Simulation summary

We ran r2SCAN on Bi4SeTe5 in C2/m (remark: doubtful: the gap is so narrow that the bands may be crossed or inverted) and found that its computed band gap is 0.03 eV.
We ran CAM-B3LYP on Pb2SrO2I2 in No. 12 and found that its computed band gap is 6.02 eV.
We ran HSE06 on Ti4Bi2Sb5As in Amm2 (-1.2% biaxial strain in the (010) plane) and found that its computed band gap is 0.00 eV.
When Zn4HgSeTe4 in No. 8 ((001) biaxial strain, ε = -0.75%) is calculated with HSE06, the computed band gap is 1.30 eV.
We ran HSE06 on AgLiPd2Hf2 in No. 38 and found that its computed band gap is 0.00 eV.
When Zn2AgMg in No. 123 (with the lattice vectors of MgPdZn2) is calculated with HSE06, the computed band gap is 0.00 eV.
We ran mBJ on SnCaSr2Te2Se2 in No. 10 (shear strain of +2.4% between the [001] and [010] directions) and found that its computed band gap is 2.16 eV.
We ran DD-RSH-CAM on Y2La4O9 in No. 164 and found that its computed band gap is 6.59 eV.
We ran HSE06 on InAgAu2Sb in No. 156 (remark: doubtful: it relaxed to a cell whose proportions differ from the given one's by over 8%) and found that its computed band gap is 0.00 eV.
We ran PBEsol+U on AlB2-type YSi2 and found that its computed band gap is 0.00 eV. Experiment gives YSi2 (phase not stated) a band gap of 0 eV (metallic, no gap).
When 2H-SnS2 in No. 164 ((10-10) biaxial strain, ε = -1.6%) is calculated with LDA, the computed band gap is 0.90 eV. When unstrained SnS2 (P-3m1) is measured, the band gap is 2.34 eV (indirect absorption edge at 5-300 K).
When InRh2Fe in No. 166 is calculated with HSE06 (remark: not the ground state), the computed band gap is 0.00 eV.
When TiWSi in P4/nmm (on the lattice of TiVSi) is calculated with HSE06, the computed band gap is 0.00 eV.
We ran HSEsol on NbC in No. 63 and found that its computed band gap is 0.00 eV. In the lab, NbC (phase not stated) shows a band gap of 0 eV (a metal, no gap).
When TiS2 in P42/mnm (at 4 GPa) is calculated with HISS (remark: doubtful), the computed band gap is 0.54 eV. When TiS2 (P-3m1) at ambient pressure is measured, the band gap is 0.2 eV (approximate, degenerate semiconductor).
We ran HSE06 on GaIn2Cd3P3Se3 in No. 8 ((010) biaxial strain, ε = +0.8%) and found that its computed band gap is 1.32 eV.